C10H8Br2N2Pd (C2/c): theory against experiment

Volume: lab: 11.84 Å³/atom (150 K, diffraction) | calculated: r2SCAN+rVV10 11.48 Å³/atom